Simulation summary

hexagonal Zn4Ga2O7 (P63/mmc)
functional: GGA-PBEsol
mean electron mass: 0.17 m_e

Mo4O5 (I4/m)
functional: GGA-PBE
remark: doubtful: the cell's symmetry or starting geometry may have kept it from a lower structure
volume: 11 Å³/atom

orthorhombic Mn2CO4 (Fddd)
functional: PBE+U
energy of formation: -1.8 eV/atom

monoclinic GaAl2B3N6 (Cm), +3% uniaxial deformation along [100], cell otherwise fixed
functional: GGA-PBEsol
mean electron mass: 0.57 m_e

elemental bismuth-IV, +1.5% (100) biaxial strain
functional: GGA-PBEsol
longest distance from Bi to its first shell of neighbours: 3.610 Å
strain normal to the (100) plane: -1.587 %

wurtzite indium monoarsenide
functional: GGA-PBEsol
volume: 28 Å³/atom
experiment: InAs (F-43m): volume = 27.79 Å³/atom (diffraction)

orthorhombic LiSn2C4 (Amm2)
functional: GGA-PBE
density: 4.427 g/cm³
mean distance to the nearest neighbour: 1.804 Å
lattice constant a: 3.409 Å
lattice constant b: 5.219 Å
lattice constant c: 12.33 Å
mean distance from the Sn site to its 4 nearest neighbours: 2.695 Å

Y (R-3m), at 6 GPa
functional: GGA-PBEsol
volume: 27 Å³/atom
experiment: Y (P63/mmc) at ambient pressure: volume = 33.01 Å³/atom (diffraction)

monoclinic PbGe3Se4 (Cm), -2% (010) biaxial strain
functional: GGA-PBEsol
calculated band gap: 0.0 eV

orthorhombic RuPd2Co3Si3 (Amm2), [001], [100] shear strain component = +2.25%
functional: DFT-LDA
net moment: 0.1 μB/atom

naquite (iron monosilicide), +1.6% uniaxial deformation along [111]
functional: SevenNet-0 (machine-learned potential)
energy relative to the unstrained cell: 1.533 meV/atom
uniaxial stress, positive in tension: 2.771 GPa

orthorhombic ordered Zr0.5Ti0.5Pb (Pmma), +3% uniaxial deformation along [100], cell otherwise fixed
functional: DFT-LDA
density of states within about 0.2 eV of the Fermi level: 0.580 states/eV per atom
energy relative to the unstrained cell: 8.542 meV/atom
uniaxial stress, positive in tension: 4.172 GPa

monoclinic TiVGe2Si2 (C2)
functional: r2SCAN meta-GGA
volume: 14 Å³/atom

GeBi2Sb2Te7 (P3m1), -2.4% biaxial strain in the (0001) plane
functional: rev-vdW-DF2
energy relative to the unstrained cell: 8.171 meV/atom
mean in-plane stress, positive in tension: -1.720 GPa

orthorhombic Ni2GaBi (Pmn21), -1.5% uniaxial deformation along [001]
functional: GGA-PBE
longest distance from Bi to its first shell of neighbours: 3.426 Å
mean transverse strain: 0.603 %

tetragonal Ba2SrTi3O9 (P4mm), +1.5% (100) biaxial strain
functional: rigid-ion Morse (force field)
remark: doubtful
energy relative to the unstrained cell: 3.709 meV/atom
mean in-plane stress, positive in tension: 3.074 GPa

orthorhombic Y3BiO4Se2 (Amm2), -1% (010) biaxial strain
functional: PBE0@PBE
calculated band gap: 3.4 eV

cubic SrZrFe4 (F-43m), under an applied pressure of 12 GPa
functional: revPBE
density of states at the Fermi level: 0.959 states/eV per atom
spin polarisation near the Fermi level: -0.76 %
largest spin moment on one atom: 1.774 μB

δ′-dititanium nitride, -3% (001) biaxial strain
functional: GGA-PBEsol
volume: 12 Å³/atom
experiment: unstrained Ti2N (I41/amd): volume = 12.58 Å³/atom (diffraction)

RuNiCu (I4mm), +0.5% uniaxial strain along [100]
functional: GGA-PBE
lattice constant c: 11.03 Å
density: 9.999 g/cm³
mean distance to the nearest neighbour: 2.546 Å
shortest distance from Cu to its first shell of neighbours: 2.565 Å
longest distance from Cu to its first shell of neighbours: 2.690 Å
mean transverse strain: -0.182 %

tetragonal BiNbO4 (bismuth orthoniobate) (P-4m2)
functional: GGA-PBEsol
volume: 12 Å³/atom
experiment: BiNbO4 (P-1): volume = 13.55 Å³/atom (diffraction)

orthorhombic ordered Cd0.8Zn0.2Te (Imm2), -3% (001) biaxial strain
functional: GGA-PBE
lattice constant a: 4.473 Å
lattice constant b: 22.41 Å
lattice constant c: 6.772 Å
density: 5.642 g/cm³
mean distance to the nearest neighbour: 2.770 Å
shortest distance from Cd to its first shell of neighbours: 2.832 Å

monoclinic ordered Ga1.5Al0.5O3 (Cm), -0.5% (010) biaxial strain
functional: GGA-PBEsol
mean electron mass: 0.27 m_e

HfZrSiGe (Pm), +2% biaxial strain in the (001) plane
functional: r2SCAN meta-GGA
lattice constant a: 5.426 Å
lattice constant b: 3.859 Å
lattice constant c: 7.455 Å
density: 8.455 g/cm³
mean distance to the nearest neighbour: 2.647 Å
shortest distance from Zr to its first shell of neighbours: 2.740 Å